SrZrO$_{3}$ (strontium zirconate) (Amm2) was studied in PBEsol, where its m$_{e}$* equals 0.57 mₑ.

Within PBE, Al$_{5}$CuCo$_{2}$ (Pm) is found to have a near-Fermi-level density of states (DOS, window half-width ≈ 0.2 eV) of 0.387 states/eV per atom.

Hf2ZrTiS8 (P2/m) (+4.5% uniaxial strain along [010], other dimensions held) was studied in PBE+D3(BJ), where its E$_{strain}$ equals 17.46 meV per atom and its uniaxial normal stress (compression negative) equals 5.703 GPa.

Hf3ZrSe8 (I-42m) was studied in SevenNet-l3i5 (machine-learned potential), where its E$_{f}$ equals -1.07 eV/atom.

Within r²SCAN, WCd$_{2}$ZnN$_{4}$ (Pc) (-0.75% biaxial strain in the (001) plane) is found to have a cell volume per atom of 14.2 Å3/atom.

PtSn$_{2}$Cs$_{2}$S$_{4}$ (Fmmm) was studied in r²SCAN, where its mass per unit volume equals 4.584 g/cm3, its average nearest-neighbor distance ⟨d$_{NN}$⟩ equals 2.700 angstrom, its a-axis lattice constant equals 5.942 angstrom, its lattice constant b equals 13.70 angstrom, its c-axis length equals 14.72 angstrom and its average of the 4 shortest interatomic distances from the Sn site equals 2.802 angstrom.

Experimentally, unstrained Sb2Te3 (R-3m) has a volume of 31.97 Å³/atom (302 K, diffraction). Within LDA, Sb2Te3 (R-3m) (-0.75% uniaxial strain along [11-20]) is found to have a cell volume per atom of 31.3 Å3/atom.

When CsPbF3 (Pm-3m) at ambient pressure is measured, a = 4.8 Å and the density is 6 g/cm³. cubic cesium lead fluoride (Pm$\bar{3}$m) (at 2 GPa) was studied in PBE, where its a-axis lattice constant equals 4.825 angstrom, its mass per unit volume equals 5.870 g/cm3, its average nearest-neighbor distance ⟨d$_{NN}$⟩ equals 2.612 angstrom and its average of the 2 shortest interatomic distances from the F site equals 2.413 angstrom.